Simulation summary

With PBE, we obtain for Pb2SiN2Cl2 (C2/m, No. 12) a mean bond length between the Pb site and its 3 nearest neighbours of 2.452 Å. Calculations on wurtzite CdS (P63mc, No. 186) (-0.8% biaxial strain in the (0001) plane) with LDA (remark: without LO-TO splitting) yield a highest-frequency Γ mode without LO–TO splitting of 306 cm-1. Experimentally, CdS (F-43m) has a highest zone-centre phonon of 246 cm⁻¹ (film, 4.1 nm, 100 K, in situ resonant Raman). With SCAN, we obtain for YNbO4 (P-4m2, No. 115) (at 5 GPa) an atomic volume of 11.3 Å³/atom. When YNbO4 (C2/c) at ambient pressure is measured, the volume is 12.22 Å³/atom (diffraction). With r2SCAN+D4, we obtain for SbBr3 (C2/m, No. 12) an atomic volume of 34.2 Å³/atom. Experiment gives SbBr3 (P212121) a volume of 34.39 Å³/atom (diffraction). With PBEsol, we obtain for Mn2FeCo3Ni6 (Pmm2, No. 25) (remark: doubtful: it includes the strain energy of another functional's geometry) a formation energy per atom of -0.01 eV per atom. Calculations on TiMo3N4 (P2/m) (-0.8% biaxial strain in the (100) plane) with MACE-MPA-0 (machine-learned potential) yield a strain energy Es of 2.822 meV per atom and an avg. in-plane stress (+ = tension) of -5.696 GPa. Calculations on IrCoNiSi6 (Imm2, No. 44) with LDA yield a formation energy per atom of -0.56 eV per atom. Calculations on CdZn4O5 (Cm) with MACE-MPA-0 (machine-learned potential) yield a G_Hill of 34.51 GPa and a Hill-averaged Young's modulus of 94.26 GPa. With PBEsol, we obtain for spinel Y2CdS4 (Fd-3m) (+3% biaxial strain in the (001) plane) a directionally averaged hole effective mass (harmonic mean) of 0.529 m₀, a strain energy Es of 9.807 meV per atom and an avg. in-plane stress (+ = tension) of 2.123 GPa. Calculations on SmPd2Ga2 (I4/mmm, No. 139) (-2% biaxial strain in the (110) plane) with SevenNet-l3i5 (machine-learned potential) (remark: doubtful: it relaxed to a cell whose proportions differ from the given one's by over 8%) yield an atomic volume of 19.1 Å³/atom. In experiments on unstrained SmPd2Ga2 (I4/mmm), the volume is 18.52 Å³/atom (298 K, diffraction). Calculations on MnP-type NiSi (Pnma, No. 62) (-1.5% biaxial strain in the (100) plane, other dimensions held) with PBE yield a mean density of states in a window of roughly ±0.2 eV centred on EF of 0.281 states/eV per atom, a strain energy Es of 6.882 meV per atom and an avg. in-plane stress (+ = tension) of -6.102 GPa. With GLLB-SC, we obtain for monoclinic HfO2 (P21/c) (at 6 GPa) (remark: doubtful) a directionally averaged hole effective mass (harmonic mean) of 1.686 m₀. Calculations on Ga3PAs2 (Imm2, No. 44) with r2SCAN yield a calculated E_gap of 1.36 eV. Calculations on cubic CaTiO3 (Pm-3m) with PBE yield a min. optical phonon freq. at Γ (imag. as negative) of -144.8 cm-1 and a mean high-frequency relative permittivity of 6.288. In experiments on CaTiO3 (Pnma), the electronic permittivity is 6 (from n squared). With HSEsol, we obtain for a sheet of GeSnSSe3 a calculated minimum vertical band gap of 0.988 eV. Calculations on ordered Ba0.5Sr0.5O (R-3m, No. 166) (+0.75% shear strain between [0001] and [11-20]) with LAK yield a calculated E_gap of 2.91 eV.